Calculations on S-site Ge in chalcopyrite copper thiogallate (substituted fraction x = 1/16) with hybrid DFT (HSE06) yield a calculated widest DOS gap near the Fermi level E_F of 0.706 eV and a calculated energy gap between occupied and unoccupied states of 0.000 eV. In experiments on CuGaS2 (I-42d), the band gap is 2.53 eV (with an exciton binding energy of 29 meV added, extrapolated to 0 K, by photoluminescence, on a single crystal). Calculations on neutral interstitial Se in YAgSeTe [Cmm2] (32 atoms per supercell) with DFT-PBEsol yield a calculated widest DOS gap near the Fermi level E_F of 0.709 eV and a calculated energy gap between occupied and unoccupied states of 0.709 eV. Calculations on Pb substituting for Ga in rhombohedral LaGaO3 [R-3c] (1 in 8) with DFT (r2SCAN) yield a calculated widest DOS gap near the Fermi level E_F of 2.217 eV and a calculated energy gap between occupied and unoccupied states of 0.307 eV. Experimentally, undoped LaGaO3 (Pnma) has a band gap of 4.4 eV. With DSH, we obtain for Sc-site La (site 3 of 3) in B-type scandium sesquioxide [C2/m] (substituted fraction x = 1/12) a calculated widest DOS gap near the Fermi level E_F of 6.517 eV and a calculated energy gap between occupied and unoccupied states of 6.517 eV. As measured, undoped Sc2O3 (Ia-3) has a band gap of 5.9 eV (single crystal). Calculations on a neutral N monovacancy (site 4 of 4) in Hf₃Si₃N₈ [C2] (28 atoms per supercell) with LAK yield a calculated widest DOS gap near the Fermi level E_F of 1.365 eV and a calculated energy gap between occupied and unoccupied states of 0.727 eV. With DFT (LDA), we obtain for N-site S (site 2 of 4) in Y₆ScGaN₈ [R3̄m] (substituted fraction x = 1/24) a calculated widest DOS gap near the Fermi level E_F of 0.275 eV and a calculated energy gap between occupied and unoccupied states of 0.000 eV. Calculations on La₂NbO₅ [I4/m] with hybrid DFT (HSE06) yield a calculated widest DOS gap near the Fermi level E_F of 2.566 eV and a calculated energy gap between occupied and unoccupied states of 2.566 eV. Calculations on a neutral O monovacancy (site 3 of 3) in Ba₂LaRuO₆ [P1̄] (30 atoms per supercell) with DFT (r2SCAN) (remark: not the ground state; doubtful) yield a calculated widest DOS gap near the Fermi level E_F of 0.294 eV. With DFT (r2SCAN), we obtain for Rb-site Na in RbKS [Pnma] (substituted fraction x = 1/8) a calculated widest DOS gap near the Fermi level E_F of 2.764 eV and a calculated energy gap between occupied and unoccupied states of 2.764 eV. With hybrid DFT (HSE06), we obtain for NaBa₄B₃N₆ [Im3̄m] a calculated widest DOS gap near the Fermi level E_F of 3.205 eV and a calculated energy gap between occupied and unoccupied states of 3.205 eV. Calculations on In4Ga3As7 [P1] with hybrid DFT (HSE06) yield a calculated widest DOS gap near the Fermi level E_F of 0.624 eV and a calculated energy gap between occupied and unoccupied states of 0.624 eV. Calculations on a neutral Al-on-In antisite defect in InAlB₂N₄ [Pm] (32 atoms per supercell) with PBE0 yield a calculated widest DOS gap near the Fermi level E_F of 4.643 eV and a calculated energy gap between occupied and unoccupied states of 4.643 eV. With DFT-PBEsol, we obtain for O-site N in powellite (calcium molybdenum oxide) (6.25% N-doped) a calculated widest DOS gap near the Fermi level E_F of 2.276 eV and a calculated energy gap between occupied and unoccupied states of 0.446 eV. In experiments on undoped CaMoO4 (I41/a), the band gap is 4.76 eV (single crystal, optical absorption edge). With DFT (r2SCAN), we obtain for GaAl₂As₂Sb [Imm2] a calculated widest DOS gap near the Fermi level E_F of 1.362 eV and a calculated energy gap between occupied and unoccupied states of 1.362 eV. With optB88-vdW, we obtain for LaBiO4 [P21/c] a calculated widest DOS gap near the Fermi level E_F of 1.716 eV and a calculated energy gap between occupied and unoccupied states of 1.009 eV. With hybrid DFT (HSE06), we obtain for a neutral Te monovacancy (site 3 of 5) in CdHg₅STe₅ [Cm] (36 atoms per supercell) a calculated widest DOS gap near the Fermi level E_F of 0.499 eV and a calculated energy gap between occupied and unoccupied states of 0.499 eV.